According to r²SCAN+rVV10, MgCdCu2O4 (P4mm) has a V/N of 12.7 A^3/atom.
At the LDA level, β1-K₂ThF₆ shows a calculated bandgap of 6.71 eV.
At the PET-OMat-S (machine-learned potential) level, SbAlPAs (R3m) shows a lowest zone-center optical phonon frequency (negative if imaginary) of 52.84 cm-1.
According to GGA-PBEsol, CdCuCl₄ (I4̄) (remark: doubtful) has a direction-averaged hole mass m_h (harmonic mean) of 4.163 m₀.
At the TPSS level, NbWMo₂S₈ (Pmm2) (at a pressure of 6 GPa) (remark: doubtful) shows an electronic density of states near the Fermi level (within about 0.4 eV) of 0.230 states/eV per atom.
According to GGA-PBEsol, ZrNF (F4̄3m) (remark: doubtful) has an ε_s of 35.1.
According to rev-vdW-DF2, 1T-TiSe₂ has a lowest zone-center optical phonon frequency (negative if imaginary) of 138.2 cm-1.
According to HSE06@PBE, InAlO3 (R32) (+1.5% uniaxial strain along [1-100]) has a calculated bandgap of 4.07 eV.
At the LDA level, TiTaAl₂ (C2/m) shows an electronic density of states near the Fermi level (within about 0.4 eV) of 0.621 states/eV per atom, a Voigt–Reuss–Hill shear modulus of 73.36 GPa, a VRH Young's modulus of 189.1 GPa, a Poisson's ratio (Voigt–Reuss–Hill average) of 0.289, an aggregate compressional wave velocity V_P of 5.729 km s⁻¹ and a transverse wave speed c_T in a polycrystalline solid of 3.121 km s⁻¹.
At the r²SCAN level, Al12P6As3BiSb2 (P1) shows a direction-averaged hole mass m_h (harmonic mean) of 0.261 m₀.
According to GGA-PBEsol, ordered In₀.₂Al₀.₈Sb (Cm) has a formation energy of -0.11 eV per atom.
According to PBE+D3(BJ), GaSe (P-6m2) (+2.4% uniaxial strain along [11-20]) has a c-axis length of 15.74 Å, a volumetric mass density of 4.997 g/cm^3, an average nearest-neighbour interatomic distance of 2.460 Å, a shortest Se nearest-neighbour distance of 2.475 Å, a distance from selenium to the furthest atom in its first coordination sphere of 2.492 Å and a strain averaged over the two transverse directions of -0.602 %. In the lab, unstrained GaSe (P-6m2) shows c = 15.95 Å (295 K). In the lab, unstrained GaSe (hexagonal) shows a density of 5.03 g/cm³ (300 K).
At the GGA-PBEsol level, Na₃Cr₃GeO₈ (P2/m) (-1% strain applied along the [010] axis) shows a magnetic moment per atom of 0.20 μB/atom.
At the GGA-PBE level, Li₂H₂SbCl (Pm) (at a pressure of 2.5 GPa) shows a V/N of 15.6 A^3/atom.
At the PBE0@PBE level, Sn4Se5S3 (Cm) (Cm order with 58% unlike pairs) shows a calculated E_g (direct) of 2.194 eV.
According to HSE06@PBE, ordered Mg₀.₇₅Zn₀.₂₅O (Pm3̄m) has a calculated E_g (direct) of 5.164 eV.
At the GGA-PBE level, LuNbO2Se2 (P-4m2) (at 2 GPa) (remark: doubtful) shows an electronic density of states near the Fermi level (within about 0.2 eV) of 0.270 states/eV per atom.
At the GFN1-xTB (tight binding) level, In3Ga2N5 (Cm) shows a lowest zone-center optical phonon frequency (negative if imaginary) of 72.76 cm-1.
According to LDA, LaScBr4Cl2 (Pm) (-0.75% uniaxial strain along [001]) (remark: doubtful: the cell may not be fully relaxed) has an average electron effective mass of 2.03 m₀.
According to GGA-PBE, Zn₃P₂ (Ia3̄) (+1% isotropic strain within the (001) plane) has a calculated bandgap of 0.19 eV. Experiment gives unstrained Zn3P2 (P42/nmc) a band gap of 1.5 eV.
According to GGA-PBEsol, MgInAlO₄ (R3m) (-2.4% strain applied along the [0001] axis) has a V/N of 11.1 A^3/atom.
At the GGA-PBEsol level, AgIn (R-3m) shows a V/N of 20.0 A^3/atom.
According to PBE+D3(BJ), BAlP₂ (R3m) has a V/N of 15.7 A^3/atom.
At the r²SCAN level, ordered Mg₀.₅Zn₀.₅O (P3m1) (remark: doubtful: it includes the strain energy of another functional's geometry) shows a formation energy of -2.24 eV per atom.
According to GGA-PBEsol, Sc₅InN₆ (C2/m) (+3% isotropic strain within the (001) plane) has a calculated bandgap of 0.60 eV.
According to HSE, a 2D slab of MnBi₂Te₄ has a largest local magnetic moment (spin contribution) of 4.434 Bohr magnetons.
According to PET-OMat-S (machine-learned potential), CuCo₂MnGe₂ (P3̄m1) has a second-order elastic constant C44 of 26.66 GPa.
At the r²SCAN level, TiV₂NbO₈ (Pmmm) (at a pressure of 20 GPa) shows a magnetic moment per atom of 0.23 μB/atom.
According to GGA-PBE, Mg2ZnO3 (Immm) (+2% biaxial strain in the (010) plane) has a V/N of 10.0 A^3/atom.
According to optB86b-vdW, ordered In₀.₅Al₀.₅N (P3m1) has an average electron effective mass of 0.14 m₀.
According to GGA-PBEsol, Si₄C₃Ge (Pm) (-1% isotropic strain within the (001) plane) has a distance from silicon to the furthest atom in its first coordination sphere of 2.276 Å and a relative change in the (001) interplanar spacing of 0.781 %.
At the LDA level, HfO₂ (Pbcn) (remark: doubtful) shows a direction-averaged hole mass m_h (harmonic mean) of 1.842 m₀.